{"compound": "CuNi2Rh3", "space_group": "P3m1", "method": "DFT-PBEsol", "DOS near E_F (about ±0.2 eV) [states/eV per atom]": 1.480, "spin polarization ratio near the Fermi energy [%]": -14.90, "maximum site-projected spin moment [μ_B]": 0.686}
{"compound": "Al2PdIr2MnTi2", "space_group": "P-4m2", "system": "+2.4% biaxial strain in the (001) plane", "method": "DFT-r2SCAN", "remark": "doubtful", "E_strained − E_unstrained [meV per atom]": 12.25}
{"compound": "Zn2CdMgO4", "space_group": "Pm", "system": "+1% biaxial strain in the (010) plane", "method": "DFT-PBEsol", "remark": "without LO-TO splitting", "highest-frequency Γ mode without LO–TO splitting [cm^-1]": 577}
{"compound": "Mg2SrAs2O8", "space_group": "R-3", "method": "DFT-HSE06", "theoretical E_gap [eV]": 5.55}
{"compound": "CdLaPS", "space_group": "R-3m", "system": "on the lattice of LaZnPS", "method": "B3PW91", "theoretical E_gap [eV]": 2.19}
{"compound": "SnSb3", "space_group": "Pmm2", "method": "MS-PBEl", "remark": "doubtful: it relaxed to a cell whose proportions differ from the given one's by over 8%", "mean atomic volume [A^3/atom]": 28.8}
{"compound": "Sr3Mg2P4", "space_group": "C2/m", "system": "+1% biaxial strain in the (100) plane", "method": "DFT-PBEsol", "E_strained − E_unstrained [meV per atom]": 1.567, "average in-plane stress (tensile positive) [GPa]": 1.130}
{"compound": "InSbSe4", "space_group": "P-1", "method": "DFT (LDA)", "DOS near E_F (about ±0.4 eV) [states/eV per atom]": 0.407}
{"compound": "SnSr3H2", "space_group": "Cmcm", "method": "DFT-PBEsol", "compression modulus [GPa]": 30}
{"compound": "Sc2YTe3", "space_group": "P-3m1", "method": "DFT-HSE06", "DOS near E_F (about ±0.2 eV) [states/eV per atom]": 0.559}
{"compound": "Mn6CrTi5", "space_group": "Immm", "system": "+3% uniaxial strain along [010], other dimensions held", "method": "MACE-MPA-0 (machine-learned potential)", "E_strained − E_unstrained [meV per atom]": 10.59, "uniaxial stress (tension positive) [GPa]": 8.298}
{"compound": "OsBaGeO6", "space_group": "P312", "system": "+1.2% shear strain between [1-100] and [11-20]", "method": "DFT-r2SCAN", "E_strained − E_unstrained [meV per atom]": 0.355, "shear stress component [GPa]": 0.665}
{"compound": "Fe5CoRh2", "space_group": "I4/mmm", "system": "-2.25% biaxial strain in the (001) plane, other dimensions held", "method": "HISS", "DOS near E_F (about ±0.2 eV) [states/eV per atom]": 0.141, "spin polarization ratio near the Fermi energy [%]": 11.73, "maximum site-projected spin moment [μ_B]": 3.383}
{"compound": "CS14", "space_group": "R-3m", "system": "+3% biaxial strain in the (0001) plane, other dimensions held", "method": "DFT-r2SCAN", "remark": "doubtful", "m_h* (harmonic average over directions) [mₑ]": 3.290}
{"compound": "Ba2HfSTe2Se", "space_group": "Immm", "system": "+0.8% biaxial strain in the (010) plane", "method": "DFT-HSE06", "mean atomic volume [A^3/atom]": 32.7}
{"compound": "TiMo4STe9", "space_group": "Cm", "method": "r2SCAN+rVV10", "ΔH_f [eV atom⁻¹]": -0.43}
{"compound": "CoNi7Si2Ge2", "space_group": "Pm", "method": "PET-OMat-S (machine-learned potential)", "mean atomic volume [A^3/atom]": 11.4}
{"compound": "Ga2TeS", "space_group": "R3m", "method": "rev-vdW-DF2", "compression modulus [GPa]": 28}
{"compound": "HfCrF6", "space_group": "I4/mmm", "system": "spins alternating (001) planes", "method": "HSEsol", "theoretical E_gap [eV]": 3.66}
{"compound": "ZnMgCd6S6Se2", "space_group": "Fmm2", "method": "M06-SX", "theoretical E_gap [eV]": 2.22}
{"compound": "AlNi4Y2Ge3", "space_group": "P-4m2", "system": "-1.5% uniaxial strain along [100]", "method": "DFT-PBEsol", "theoretical E_gap [eV]": 0.00}
{"compound": "Nb2Ti4Co3", "space_group": "P-3m1", "method": "SevenNet-l3i5 (machine-learned potential)", "ΔH_f [eV atom⁻¹]": -0.10}
{"compound": "Ir4FeCr4", "space_group": "Imm2", "method": "DFT-r2SCAN", "remark": "doubtful: the average over energy may be far from the value at the Fermi level itself, and can even change the other way", "DOS near E_F (about ±0.2 eV) [states/eV per atom]": 1.116}
{"compound": "high quartz (SiO2)", "system": "-1.6% uniaxial strain along [0001]", "method": "DFT (LDA)", "mean atomic volume [A^3/atom]": 13.6, "experiment": "unstrained SiO2 (P6222): volume = 13.23 Å³/atom (diffraction)"}
{"compound": "Ca2AgSbS4", "space_group": "Imma", "system": "Imma order with 62% unlike pairs", "method": "DFT-PBEsol", "DOS near E_F (about ±0.4 eV) [states/eV per atom]": 0.302, "ΔE vs. P2/m order [meV per atom]": -16.25}
{"compound": "Mn3Pt", "space_group": "P-4m2", "system": "+4.5% biaxial strain in the (100) plane", "method": "DFT-r2SCAN", "DOS near E_F (about ±0.4 eV) [states/eV per atom]": 0.554, "maximum site-projected spin moment [μ_B]": 3.529, "experiment": "unstrained Mn3Pt (phase not stated): ordered moment = 3 μB (for Mn, 77 K, atomically ordered)"}
{"compound": "Nb3P2", "space_group": "P4/mbm", "method": "r2SCAN+SOC", "ΔH_f [eV atom⁻¹]": -0.84}
{"compound": "CSe2", "space_group": "P42/mnm", "system": "started as P41212", "method": "r2SCAN+D3(BJ)", "theoretical E_gap [eV]": 2.16}
{"compound": "GeScGaTe4", "system": "two-dimensional crystal", "method": "DFT-PBEsol", "theoretical E_gap [eV]": 0.00}
{"compound": "Ag5ZrLu4", "space_group": "P4/mmm", "method": "DFT-PBEsol", "compression modulus [GPa]": 89}
{"compound": "AlB4P4Sb", "space_group": "Imm2", "method": "DFT-PBEsol", "ΔH_f [eV atom⁻¹]": -0.12}
{"compound": "Y4SiGeTe2", "space_group": "Imma", "system": "Imma order with 62% unlike pairs", "method": "optB88-vdW", "remark": "doubtful: it includes the strain energy of another functional's geometry", "ΔE vs. P2/m order [meV per atom]": 47.27}